Simulation summary

Calculations on a Pb dopant on an Al site (Pb_Al) in AlZrHf2 in No. 123 (1 in 8) with DFT (PBEsol) yield a substitution energy of 0.66 eV.
With HSE03, we obtain for KMnCl3 (potassium manganese trichloride) in No. 127 (remark: not the ground state) a largest spin moment on one atom of 4.599 μB. Experiment gives KMnCl3 (α, Pnma) an ordered moment of 4.6 μB (for Mn).
With v2-sregTM, we obtain for a (11-20) slab of Al5Co in No. 164 (8.4 Å film) a net magnetic moment of 0.13 μB/atom.
Calculations on Hg4Au3Mg2 in No. 12 with r2SCAN-L (remark: doubtful: it includes the strain energy of another functional's geometry) yield a formation energy of -0.07 eV/atom.
Calculations on a 2D form of Hf2SiAsTe2 with DFT (PBEsol) yield a work function of 4.31 eV.
With DFT (r2SCAN), we obtain for the neutral Al vacancy (V_Al) (next to 4 P) in Al3NP2 in No. 186 (48-atom cell) a mean outward shift of the defect site's first shell of neighbours of -0.087 Å and a largest shift of a host atom of 0.256 Å.
Calculations on a neutral La-on-Ir antisite defect (La_Ir) (site 3 of 3) in RhIr4La2Ge3 in No. 115 (30-atom cell) with HSE12s yield a density of states within about 0.4 eV of the Fermi level of 0.432 states/eV per atom.
With r2SCAN+SOC, we obtain for a B dopant on a C site (B_C) (next to 3 Mo and 3 Ta) in Mo5Ta2C3N4 in No. 187 (16.7% B) a density of states within about 0.4 eV of the Fermi level of 0.441 states/eV per atom.
With DFT (PBEsol), we obtain for Cd2PbSn2S5 in No. 12 a formation energy of -0.49 eV/atom.
Calculations on a 2D form of Ni2SeS3 in No. 164 (1 layer) with HSE06+D3(BJ) yield an electron affinity of 5.02 eV.
Calculations on a (110) film of SrCd2 (about 11 Å thick, with Zn for the outermost Cd) with DFT (r2SCAN) yield a work function of 3.08 eV.
With DFT (r2SCAN), we obtain for Zn2Cd2MgSe5 in No. 160 a formation energy of -0.91 eV/atom.
Calculations on Au2SrGe2 in No. 129 with DFT (PBEsol) yield a volume of 21.0 Å³/atom. In the lab, Au2SrGe2 (I4/mmm) shows a volume of 21.05 Å³/atom (diffraction).
Calculations on a thin (10-10)-oriented layer of Ga3MnCa3Ge2 (about 12 Å thick (on the ordered crystal's own axes), with Mg for the outermost Ca) with hybrid DFT (HSE06) yield a calculated band gap of 0.00 eV.
With DFT-LDA, we obtain for O substituting for N in U2N2Te in I4/mmm (1 in 10) a density of states within about 0.4 eV of the Fermi level of 1.846 states/eV per atom, a spin polarisation near the Fermi level of 81.66 %, a net spin moment of the cell of 20.89 μB and a largest spin moment on one atom of 1.558 μB.
Calculations on the neutral Ca vacancy (V_Ca) in CaZrF6 (calcium zirconium hexafluoride) in No. 67 (32-atom cell, from the pure elements) with hybrid DFT (HSE06) (remark: doubtful: it includes the strain energy of another functional's geometry) yield a formation energy of 14.95 eV.
Calculations on a (11-20) slab of Al2TbSi2 in No. 164 (4.2 Å film) with DFT (PBEsol) yield a surface energy of 1.19 J/m2.
With vdW-DF2, we obtain for a (11-20) slab of HgCd2O3 in No. 166 (3.4 Å film) an ionization energy of 5.48 eV.
Calculations on the neutral P vacancy (V_P) (next to 4 Ga) in AlGa4P2As3 in No. 1 (30-atom cell, from the pure elements) with DFT (r2SCAN) yield a formation energy of 3.77 eV.
Calculations on a Sb dopant on a Nb site (Sb_Nb) in cubic perovskite NbBaO3 in No. 221 (1 in 8) with hybrid DFT (HSE06) (remark: doubtful: it includes the strain energy of another functional's geometry) yield a substitution energy of 5.67 eV.
Calculations on a Tl dopant on a Cd site (Tl_Cd) in Hg2CdMgSe4 in No. 121 (1 in 4) with DFT (r2SCAN) yield a calculated widest gap near the Fermi level of 0.339 eV and a calculated gap between filled and empty levels of 0.000 eV.
With hybrid DFT (HSE06), we obtain for a Cu dopant on a Cd site (Cu_Cd) (site 2 of 3) in ZnCd3Se2Te2 in No. 6 (1 in 12) a substitution energy of 1.91 eV.
Calculations on Sc5Co4Ga in P4/mmm with PBEsol+DMFT yield a largest lasting moment of a d shell in the paramagnet of 0.307 μB, a largest instantaneous moment of a d shell of 1.451 μB and a mass enhancement of the quasiparticles of 1.558.
With DFT (PBEsol), we obtain for MgSO4 (anhydrous magnesium sulfate) in No. 141 a calculated band gap of 5.72 eV.
Calculations on a (11-20) slab of HgCdO2 in No. 166 (3.5 Å film) with SOGGA yield a surface energy of 0.39 J/m2.
Calculations on the (11-20) surface of Mg2Pb3S3Se2 in R-3m (8.0 Å film) with EV93 yield an electron affinity of 2.51 eV.
Calculations on Ir8Mg5CdSi2 in Amm2 with r2SCAN-L (remark: doubtful: it includes the strain energy of another functional's geometry) yield an energy of mixing from Ir4Cd3Si and Ir4Mg3Si in the I4/mmm structure of -6.723 meV/atom.
With TM, we obtain for a neutral Mo-on-W antisite defect (Mo_W) (next to 7 Mo and 1 W) in Mo13W3 in No. 38 (32-atom cell, Mo-rich) (remark: doubtful: it includes the strain energy of another functional's geometry) a formation energy of 0.00 eV.
Calculations on a (110) slab of Au4Si in No. 121 (12.0 Å film) with HSEsol (remark: doubtful: it includes the strain energy of another functional's geometry) yield a surface energy of 1.06 J/m2.
Calculations on a (10-10) slab of Ga2Rh2Ge in No. 164 (3.6 Å film) with r2SCAN+D3(BJ)-ATM (remark: doubtful) yield a work function of 4.54 eV.
Calculations on the neutral Si vacancy (V_Si) in Ni2LaMgSi2 in No. 164 (24-atom cell) with DFT (r2SCAN) yield a density of states within about 0.4 eV of the Fermi level of 0.550 states/eV per atom.
Calculations on Al2PdPt2Zr3Mg in No. 38 with MACE-MPA-0 (machine-learned potential) yield a volume of 18.3 Å³/atom.